Simulation summary

Within optB88-vdW, ordered Sn0.5Ge0.5O (space group P4/nmm) (under uniaxial strain of +2% in the [110] direction) is found to have a cell volume per atom of 17.4 Å^3/atom.

tungsten mononitride (space group P6_3/mmc) was studied in DFT (r2SCAN), where its cell volume per atom equals 10.0 Å^3/atom. Experiment gives WN (P-6m2) a volume of 10.23 Å³/atom (diffraction).

Within SevenNet-l3i5 (machine-learned potential), ordered Ta1.5Nb0.5TiC3 (space group Pm) (+1.5% equibiaxial strain in (001)) is found to have a cell volume per atom of 11.1 Å^3/atom.

Within DFT-PBE, Cu2Cd3P10 (space group R3m) (under uniaxial strain of +1% in the [1-100] direction) is found to have a cell volume per atom of 20.0 Å^3/atom.

CdSnO2 (space group P4mm) was studied in DFT (LDA), where its cell volume per atom equals 15.9 Å^3/atom.

zinc germanium nitride (space group P3m1) (under uniaxial strain of +2.4% in the [11-20] direction) was studied in DFT-PBE, where its cell volume per atom equals 12.1 Å^3/atom. Measurements on unstrained ZnGeN2 (Pna21) find a volume of 11.40 Å³/atom (diffraction).

H2InTiO4 (space group Pm) was studied in DFT-PBE, where its cell volume per atom equals 9.7 Å^3/atom.

cubic BaTiO3 (space group Pm-3m) was studied in WC, where its cell volume per atom equals 12.6 Å^3/atom. When it is measured, the volume is 12.86 Å³/atom (diffraction).

TaPbS2 (space group P6_3/mmc) was studied in DFT-PBEsol, where its cell volume per atom equals 21.2 Å^3/atom.

ZrSnSe2Te2 (space group P-6m2) (3 GPa) was studied in PBE+D3(BJ), where its cell volume per atom equals 25.1 Å^3/atom.

Within r2SCAN+D3(BJ), MgZnO2 (space group P-6m2) (-1.5% biaxial strain in the (10-10) plane) is found to have a cell volume per atom of 10.9 Å^3/atom.

Within MACE-MPA-0 (machine-learned potential), Li4PCl (space group R-3m) (+2% equibiaxial strain in (0001)) is found to have a cell volume per atom of 19.9 Å^3/atom.